Calculated properties

## Rh$_3$Mg$_2$Ce (#164)
DFT (r2SCAN) results
cell volume per atom: 16.8 A^3/atom

## C$_{15}$H$_{14}$N$_2$O$_3$ (#9)
r2SCAN+rVV10 results
cell volume per atom: 9.1 A^3/atom

## antimony oxysulfide (#36)
r2SCAN+rVV10 results
cell volume per atom: 21.4 A^3/atom
observed: Sb2OS2 (P-1): volume 22.01 Å³/atom (diffraction)

## Rh$_6$BaSb$_4$ (#187)
DFT (r2SCAN) results
cell volume per atom: 18.9 A^3/atom

## C$_{28}$H$_{34}$N$_4$O$_4$ (#2)
r2SCAN+rVV10 results
cell volume per atom: 8.6 A^3/atom

## GaCo$_4$Ti$_3$ (#166)
DFT (r2SCAN) results
cell volume per atom: 12.8 A^3/atom

## CeRb$_2$Cs$_3$F$_9$ (#164)
DFT (r2SCAN) results
cell volume per atom: 25.4 A^3/atom

## NbNp$_2$Na$_3$N$_6$ (#2)
DFT (r2SCAN) results
cell volume per atom: 13.8 A^3/atom

## Y$_8$GeSe$_3$S$_4$ (#166)
DFT (r2SCAN) results
cell volume per atom: 22.7 A^3/atom

## Cs2O (P-3m1)
r2SCAN+rVV10 results
cell volume per atom: 32.4 A^3/atom
observed: Cs2O (R-3m): volume 33.10 Å³/atom (diffraction)

## Sc$_5$GeSb$_2$ (#62)
DFT (r2SCAN) results
cell volume per atom: 22.3 A^3/atom

## Sn$_2$Pb$_3$GeTe$_6$ (#12)
r2SCAN+rVV10 results
cell volume per atom: 32.0 A^3/atom